{"formula": "AlB2-type ScB2", "observed": "a = 3.15, c = 3.504 Å (single crystal, 213 K, single-crystal X-ray diffraction), density = 3.67 g/cm³ (hexagonal, theoretical density)", "xc": "DFT-PBEsol", "unit-cell parameter a [Å]": 3.127, "c-axis lattice parameter [Å]": 3.483, "density [g/cm^3]": 3.749, "avg. NN distance rNN [Å]": 2.040}
{"formula": "tetragonal BeZnS2", "sg": "P-4m2", "case": "-1.2% uniaxial strain along [001]", "xc": "DFT-PBEsol", "unit-cell parameter a [Å]": 3.600, "c-axis lattice parameter [Å]": 5.089, "density [g/cm^3]": 3.487, "avg. NN distance rNN [Å]": 2.166, "shortest Zn–neighbor distance in the first coordination shell [Å]": 2.290, "longest Zn–X distance (X = first-shell neighbor) [Å]": 2.290}
{"formula": "B20 PtAl", "case": "at 7.5 GPa", "observed": "PtAl (P213) at ambient pressure: density = 12.8 g/cm³ (X-ray); PtAl (cubic chiral B20 (FeSi type), P213) at ambient pressure: a = 4.864 Å (300 K, powder XRD)", "xc": "DFT-PBEsol", "unit-cell parameter a [Å]": 4.813, "density [g/cm^3]": 13.23, "avg. NN distance rNN [Å]": 2.570, "shortest Pt–neighbor distance in the first coordination shell [Å]": 2.570, "longest Pt–X distance (X = first-shell neighbor) [Å]": 2.582, "volume strain εV [%]": -3.353}
{"formula": "MgCu2 Laves phase", "observed": "a = 7.05 Å (cubic Laves, MgCu2 type), density = 5.7924 g/cm³ (single crystal, 200 K)", "xc": "DFT-PBEsol", "unit-cell parameter a [Å]": 6.942, "density [g/cm^3]": 6.011, "avg. NN distance rNN [Å]": 2.596}
{"formula": "zinc-blende GaP", "sg": "F-43m", "case": "at 0.5 GPa", "observed": "GaP (cubic -43m, F-43m) at ambient pressure: density = 4130 kg/m³; GaP (zincblende, F-43m) at ambient pressure: a = 5.451 Å (300 K)", "xc": "DFT-PBEsol", "unit-cell parameter a [Å]": 5.426, "density [g/cm^3]": 4.187, "avg. NN distance rNN [Å]": 2.349, "shortest Ga–neighbor distance in the first coordination shell [Å]": 2.349, "longest Ga–X distance (X = first-shell neighbor) [Å]": 2.349, "volume strain εV [%]": -0.662}
{"formula": "rhombohedral C", "sg": "R-3m", "case": "at 4 GPa", "observed": "C (graphite, P63/mmc) at ambient pressure: density = 2.25 g/cm³ (fibre)", "xc": "rev-vdW-DF2", "unit-cell parameter a [Å]": 2.457, "c-axis lattice parameter [Å]": 19.11, "density [g/cm^3]": 2.397, "avg. NN distance rNN [Å]": 1.418, "shortest C–neighbor distance in the first coordination shell [Å]": 1.418, "longest C–X distance (X = first-shell neighbor) [Å]": 1.418}
{"formula": "β-BaCu2S2", "case": "+1.5% biaxial strain in the (001) plane", "observed": "unstrained BaCu2S2 (I4/mmm): a = 3.91 Å", "xc": "DFT-PBEsol", "unit-cell parameter a [Å]": 3.897, "c-axis lattice parameter [Å]": 12.26, "density [g/cm^3]": 5.860, "avg. NN distance rNN [Å]": 2.546, "shortest Ba–neighbor distance in the first coordination shell [Å]": 3.245, "longest Ba–X distance (X = first-shell neighbor) [Å]": 3.245}
{"formula": "tetragonal HfSiS", "sg": "P4/nmm", "observed": "a = 3.52, c = 8 Å (diffraction)", "xc": "DFT-PBEsol", "unit-cell parameter a [Å]": 3.501, "c-axis lattice parameter [Å]": 7.910, "density [g/cm^3]": 8.175, "avg. NN distance rNN [Å]": 2.574, "mean interatomic distance between silicon and its 8 nearest neighbouring atoms [Å]": 2.620}
{"formula": "pyrite FeS2", "observed": "a = 5.417 Å (pyrite), density = 5 g/cm³ (pyrite)", "xc": "DFT-PBEsol", "unit-cell parameter a [Å]": 5.328, "density [g/cm^3]": 5.268, "avg. NN distance rNN [Å]": 2.191, "shortest Fe–neighbor distance in the first coordination shell [Å]": 2.221, "longest Fe–X distance (X = first-shell neighbor) [Å]": 2.221}
{"formula": "hexagonal IrCu", "sg": "P-6m2", "xc": "DFT-PBEsol", "unit-cell parameter a [Å]": 2.653, "c-axis lattice parameter [Å]": 4.270, "density [g/cm^3]": 16.32, "avg. NN distance rNN [Å]": 2.627}
{"formula": "MoSi2-type TaNi2", "case": "-1% uniaxial strain along [110]", "observed": "unstrained TaNi2 (I4/mmm): a = 3.16, c = 7.95 Å (diffraction)", "xc": "DFT-PBEsol", "unit-cell parameter a [Å]": 3.122, "c-axis lattice parameter [Å]": 7.821, "density [g/cm^3]": 13.00, "avg. NN distance rNN [Å]": 2.552, "shortest Ta–neighbor distance in the first coordination shell [Å]": 2.553, "longest Ta–X distance (X = first-shell neighbor) [Å]": 2.606}
{"formula": "tetragonal In3As2Sb", "sg": "I-4m2", "xc": "DFT-PBEsol", "unit-cell parameter a [Å]": 4.417, "c-axis lattice parameter [Å]": 18.64, "density [g/cm^3]": 5.627, "avg. NN distance rNN [Å]": 2.680}